Simulation summary

1. Li2AgSn (#225): r2SCAN atomic volume 17 A^3/atom [measured: volume = 17.68 Å³/atom (diffraction)]
2. GaP (#166), +1% biaxial strain in the (11-20) plane: GFN1-xTB (tight binding) atomic volume 24 A^3/atom [measured: unstrained GaP (F-43m): volume = 20.24 Å³/atom (diffraction)]
3. AlB2 (#191): CHGNet 0.3.0 (machine-learned potential) atomic volume 9 A^3/atom
4. ordered Hf0.5Zr0.5Se2 (#7), +2% biaxial strain in the (010) plane: PET-OMat-S (machine-learned potential) atomic volume 24 A^3/atom
5. CoPdBiAs (Pmm2): SevenNet-l3i5 (machine-learned potential) atomic volume 18 A^3/atom
6. Al2SnO5 (Cmcm), -0.8% biaxial strain in the (001) plane: rigid-ion Morse (force field) atomic volume 11 A^3/atom
7. Ag6InSn (Pmm2), +1% biaxial strain in the (100) plane: CHGNet 0.3.0 (machine-learned potential) atomic volume 20 A^3/atom
8. Sr3Ru2O7 (#139): r2SCAN atomic volume 13 A^3/atom [measured: volume = 12.96 Å³/atom (diffraction)]